Simulation summary

r2SCAN+rVV10 predicts that CsCd4As2I3 (space group P42/mmc) has a formation energy of -0.63 eV/atom.
r2SCAN predicts that ThCr2B6 (space group Immm) has a width of the hyperbolic range of photon energy of 0.00 eV, a chroma C* of 5, a lightness L* of 78, a redness a* of 0.00, a yellowness b* of 5 and a least plasma energy over polarisations of 3.04 eV.
anisotropic Eliashberg theory in PBEsol predicts that BiPdTe (space group P3m1) has a superconducting temperature by anisotropic Eliashberg theory of 2.3 K. When BiPdTe (cobaltite type, P213) is measured, the superconducting temperature is 1.2 K (approximate).
r2SCAN+rVV10 gives Ba2Zn3Bi4 (space group P4mm) a net magnetic moment of 0.00 μB/atom.
PBEsol gives NaSnF3 (space group P63mc) a formation energy of -2.42 eV/atom.
HSE06 predicts that KZnP (space group P63/mmc) has a net magnetic moment of 0.00 μB/atom.
r2SCAN gives Zr2NH (space group P3m1) a net magnetic moment of 0.00 μB/atom.
r2SCAN gives Ga2O3 (space group P21) a calculated least direct gap of 2.92 eV. When Ga2O3 (β, C2/m) is measured, the smallest direct gap is 4.9 eV (ARPES).
r2SCAN gives LaCo4B4 (space group P42/n) a net magnetic moment of 0.33 μB/atom.
HSE06 gives YZnAsO (space group P4/nmm) a calculated least direct gap of 1.81 eV. Experimentally, it has a band gap of 1.9 eV (optical).
HSE06 gives Cu5AuTa2Se8 (space group P-42m) a calculated band gap with spin-orbit coupling of 2.13 eV.
r2SCAN+rVV10 gives VO2F (space group P21/m) a net magnetic moment of 0.00 μB/atom.
r2SCAN+U gives NiMnO2 (space group Fd-3m) a largest atomic moment of 4.20 μB, a magnetisation of 0.00 T and a lead of parallel spins over the best other order of -94 meV per magnetic atom.
optB86b-vdW gives Hg3IrF6 (space group P-31m) (remark: the magnetic order is undecided) a largest atomic moment of 0.73 μB, a magnetisation of 0.12 T, a size of the spin polarisation at Fermi level of 90 % and a lead of parallel spins over the best other order of 6 meV per magnetic atom.
PBEsol gives ScZrP (space group Pnma) a density of 5.24 g/cm³ and a states at Fermi level of 0.76 per eV per atom.
r2SCAN+rVV10 predicts that WO(P2O7) (space group C2/m) has a formation energy of -2.29 eV/atom.
r2SCAN+rVV10 predicts that LuRhIr2B2 (space group Cmmm) has a volume of 13.0 Å³/atom.
HSE06 gives ZnSeO4·H2O (space group C2/c) a calculated least direct gap of 5.14 eV.
r2SCAN, averaged at 300 K gives Sr2BeO3 (space group Cmce) a mean hole mass of 2.16 mₑ.
r2SCAN gives MgMo3N4 (space group R-3m) a density of 7.79 g/cm³, an energy above competing phases of 36 meV/atom, a cohesive energy of 5.49 eV/atom and a states at Fermi level of 0.25 per eV per atom.
a symmetry test for piezoelectricity predicts that LiBaF3 (space group Pm-3m) has a size of the longitudinal piezoelectric coefficient d along c of 0.0 pC/N, a largest coupling of a longitudinal thickness vibration of 0.0 %, a largest longitudinal piezoelectric strain coefficient of 0.0 pC/N, a largest longitudinal piezoelectric stress coefficient of 0.00 C/m², a largest transverse coefficient e31,f of a clamped film of 0.00 C/m² and a largest longitudinal piezoelectric voltage coefficient of 0 mV m/N.
the Wannier-Mott model (on r2SCAN's masses and permittivity) gives Na2ZnSiSe4 (space group I-4) a radius of the exciton by the Wannier-Mott model of 15.1 Å and a binding energy of the exciton by the Wannier-Mott model of 0.098 eV.
r2SCAN gives TiTaH4 (space group Pmmn) a density of 8.72 g/cm³, an energy above competing phases of 5 meV/atom, a cohesive energy of 4.01 eV/atom and a states at Fermi level of 0.32 per eV per atom.
PBEsol gives Y2PaNH4 (space group R3m) a rise of pressure for each kelvin at fixed volume and 300 K by PBEsol of 2.26 MPa/K and an absolute value of the mean linear thermal expansion at 300 K by PBEsol of 6.8 10⁻⁶/K.